Crystal & Symmetry & Case & expt. & Functional & Remark & Result \\
\hline
Br4Cl2MnTl2 & I4/mmm & - & - & PBEsol & - & volumetric mass density 5.875 g/cc; mean nearest-neighbour distance 2.593 angstrom; a 7.099 angstrom; lattice parameter c 9.582 angstrom; average distance between each Br atom and its closest neighbour 2.425 angstrom; average distance between each Cl atom and its closest neighbour 2.232 angstrom \\
CrLa2O6 & C2/c & - & - & r2SCAN+rVV10 & - & formation energy per atom -3.08 eV per atom \\
AlCa2Rh & R3m & (11-20)-oriented surface, 4.2 Å film & - & MVS & - & workfunction 2.74 eV \\
SrZnGa2Sn & Imm2 & (100) surface, 6.7 Å film & - & PET-OMat-S (machine-learned potential) & - & γ_surf 0.50 J m-2 \\
B1 SSc & - & B_S center, 1 in 16 & - & HSE06 & doubtful & substitution energy E_sub 1.75 eV \\
Al3As5BGa & Imm2 & (010)-oriented surface, 7.7 Å film & - & HSEsol & - & calculated E_gap 1.08 eV \\
alpha-Cu3V2O8 & P-1 & - & band gap = 2.18 eV (powder, diffuse reflectance) & HISS & - & calculated largest E_g near the Fermi energy 3.795 eV; calculated E_LUMO − E_HOMO 3.795 eV; maximum spin magnetic moment on a single atom 0.800 Bohr magnetons \\
As3Ga6NPSb & Pm & - & - & r2SCAN & - & average distance between P and its 4 nearest neighbours 2.372 angstrom; average distance between N and its 4 nearest neighbours 2.095 angstrom \\
IrLaRhSb2 & P4/nmm & Va_Sb⁰ center (5-fold site), 30-atom cell & - & PBEsol & - & density of states N(E) averaged over approximately E_F ± 0.4 eV 0.653 states/eV per atom \\
BaCa3Pd & - & (10-10)-cut slab, about 14 Å thick (on the ordered crystal's own axes), with Eu for the outermost Ba & - & PBEsol & - & density of states N(E) averaged over approximately E_F ± 0.2 eV 0.879 states/eV per atom; spin polarization around the Fermi energy 13.39 %; maximum spin magnetic moment on a single atom 7.158 Bohr magnetons \\
Ca2Ni11PdTa2 & I4/mmm & - & - & r2SCAN & - & volume per atom 13.2 Å3/atom \\
BiLaY & I4/mmm & - & - & SevenNet-0 (machine-learned potential) & - & K_0 53 GPa \\
CSi3 & R3 & - & - & HSE06 & - & calculated largest E_g near the Fermi energy 1.200 eV; calculated E_LUMO − E_HOMO 1.200 eV \\
Al3As6B2Ga & P3m1 & C_As center (site 6 of 6), 1 in 18 & - & AM05 & doubtful: it includes the strain energy of another functional's geometry & substitution energy E_sub 1.29 eV \\
Br2Cl4Rb2Zr & C2/m & (010)-oriented surface, 3.6 Å film & - & HSEsol & - & ionisation energy 7.63 eV \\
HgZnO2 & R-3m & (10-10) surface, 5.5 Å film & - & r2SCAN & - & γ_surf 0.64 J m-2 \\
hexagonal CW & - & - & band gap = 0 eV (a metal, no gap) & r2SCAN & - & calculated E_gap 0.00 eV \\
Ti2VSn & P4/mmm & (110) surface, 11.7 Å film & - & LDA & - & density of states N(E) averaged over approximately E_F ± 0.2 eV 1.169 states/eV per atom \\
NbVB & I4/mmm & - & - & PBEsol & without LO-TO splitting & ω_max(Γ) 556 1/cm \\
Zr5BN4 & I4/m & neutral Zr vacancy (next to 1 B and 5 N), 30-atom cell, from the pure elements & - & OFR2 & doubtful: it includes the strain energy of another functional's geometry & E_form 4.39 eV \\
AuCu6Sn5 & Pm & Va_Cu⁰ center (next to 2 Cu and 6 Sn), 24-atom cell & - & r2SCAN & - & density of states N(E) averaged over approximately E_F ± 0.4 eV 0.362 states/eV per atom \\
Ba2Bi2O2Te3 & C2/m & - & - & SevenNet-0 (machine-learned potential) & - & K_0 26 GPa \\
Zr2Sn4S5ClSe6 & Cm & far pair & - & r2SCAN+D3(BJ) & - & binding energy E_b of the defect pair (negative for attraction) 0.142 eV \\
AgCo3Ir2 & P3m1 & (11-20)-oriented surface, 8.0 Å film & - & PBEsol & - & workfunction 4.62 eV \\
Rh6SbSn & Fm-3m & In_Sn center, 1 in 4 & - & TM & doubtful: it includes the strain energy of another functional's geometry & substitution energy E_sub 0.79 eV \\
BaAuSbTe3 & P21/m & Bi substituting for Te (next to 1 Au and 2 Sb), 1 in 12 & - & mBEEF & - & substitution energy E_sub 0.80 eV \\
SeTe2 & R3m & 2D sheet, 4 layers & - & LDA & doubtful & workfunction 5.72 eV \\
Ge4Ta4Ti3Zr & Amm2 & - & - & PET-OMat-S (machine-learned potential) & - & speed of sound (shear waves, polycrystal) 2.104 km s⁻¹; Debye temperature from elastic constants 270.8 K \\
AlGa5P5Sb & Pmm2 & Va_Ga⁰ center (site 2 of 5), 24-atom cell, from the pure elements & - & r2SCAN+D4 & - & E_form 4.65 eV \\
PdRhYZn & F-43m & (110)-oriented surface, 11.4 Å film & - & HSE06 & - & calculated E_gap 0.00 eV \\
Cu3Ni2Pt & Cm & (010)-oriented surface, 3.9 Å film & - & HSE03 & - & density of states N(E) averaged over approximately E_F ± 0.2 eV 0.323 states/eV per atom; maximum spin magnetic moment on a single atom 1.133 Bohr magnetons \\
MgCdO2 & Pmmn & (100) surface, 9.4 Å film & - & PBEsol & - & ionisation energy 4.67 eV \\